First-principles data

Crystal & Symmetry & System & Theory & Calculated band gap [eV] & measured \\
\hline
BaAg$_{2}$SiS$_{4}$ & I222 & - & HSE06 & 1.94 & BaAg2SiS4 (tetragonal, I-42m): band gap = 2.2 eV \\
ZnPSeS2 & C2/m & - & HSE06 & 2.79 & - \\
In$_{2}$Ti$_{2}$O$_{7}$ & C2/m & - & G0W0 with spin-orbit coupling & 5.22 & - \\
8H-SiC & P63mc & - & r2SCAN+rVV10 & 2.10 & band gap = 2.86 eV (8H, indirect, exciton gap) \\
Zn4Te3S & Pmm2 & - & HSE06 & 1.90 & - \\
CdI2-type tin(IV) selenide & - & - & DD-RSH-CAM with spin-orbit coupling & 1.36 & band gap = 0.97 eV (CdI2 type, single crystal, 300 K, indirect, forbidden transitions, optical absorption edge) \\
Al$_{2}$VO$_{5}$ & Cmcm & - & r2SCAN+U+rVV10 & 0.74 & - \\
Sc$_{2}$Ta$_{2}$C$_{3}$ & R$\bar{3}$m & - & r²SCAN & 0.00 & - \\
Mg$_{8}$Cd$_{15}$GeS$_{24}$ & P1 & - & r2SCANh & 1.87 & - \\
RaMo(PO$_{4}$)$_{2}$ & P$\bar{1}$ & - & r2SCAN+U & 1.72 & - \\
Hg$_{2}$Mo$_{2}$TeO$_{9}$ & P2$_{1}$/c & - & HSE06 & 2.71 & - \\
Na$_{7}$Sr$_{8}$CaMn$_{8}$H$_{48}$ & F222 & - & HSE06 & 0.92 & - \\
ternary skutterudite Ge3Ir2S3 & R-3 & - & r2SCAN+rVV10 & 1.11 & - \\
β-PtO2 & Pnnm & - & HSE06 & 2.09 & PtO2 (P-3m1): band gap = 1.3 eV (film, optical) \\
CuGa$_{5}$Te$_{8}$ & P$\bar{4}$2m & - & HSE06 & 1.00 & - \\
Bi$_{3}$TeSe$_{3}$ & P2$_{1}$/m & - & HSE06 with spin-orbit coupling & 0.00 & - \\
zinc molybdate & P$\bar{1}$ & - & r2SCAN+U & 3.94 & optical gap = 3.96 eV (roughly, as the cut-off of a 2 mm thickness, at an unstated temperature, by optical transmission, on a single crystal) \\
HgAl2S2 & R-3m & - & HSE06 & 1.09 & - \\
cubic SrF2 & Fm-3m & - & r²SCAN & 7.60 & - \\
CuAl$_{3}$P$_{2}$Se$_{2}$ & P$\bar{4}$m2 & - & an optimally tuned hybrid with spin-orbit coupling & 2.23 & - \\
K$_{2}$NaGaP$_{2}$ & Ibam & - & G0W0 with spin-orbit coupling & 2.47 & - \\
SrCo$_{4}$O$_{8}$ & R$\bar{3}$m & - & HSE06 & 2.15 & - \\
β-Ti$_{2}$Se & - & - & r²SCAN & 0.00 & - \\
Mg8CrPd40Sb7 & I4/mmm & no spin & r²SCAN & 0.00 & - \\
zirconium tin carbide MAX phase & - & - & r²SCAN & 0.00 & - \\
Zr$_{3}$GeO$_{8}$ & P$\bar{4}$3m & - & HSE06 & 5.70 & - \\
MgFeV(P$_{2}$O$_{7}$)$_{2}$ & P1 & - & r2SCAN+U & 1.60 & - \\
LiBeP & P4/nmm & - & HSE06 & 1.76 & - \\
KSbP$_{2}$S$_{6}$ & P2$_{1}$ & - & evGW0 & 3.77 & band gap = 2.9 eV (powder, 295 K, UV-vis diffuse reflectance) \\
Zr$_{4}$O$_{5}$N$_{2}$ & Cm & - & HSE06 & 3.46 & - \\
rock-salt SrTe & Fm-3m & - & HSE06 & 2.45 & smallest direct gap = 3.6 eV (optical spectroscopy) \\
Hf$_{4}$BC$_{3}$ & Pm$\bar{3}$m & NSP calculation & r²SCAN & 0.00 & - \\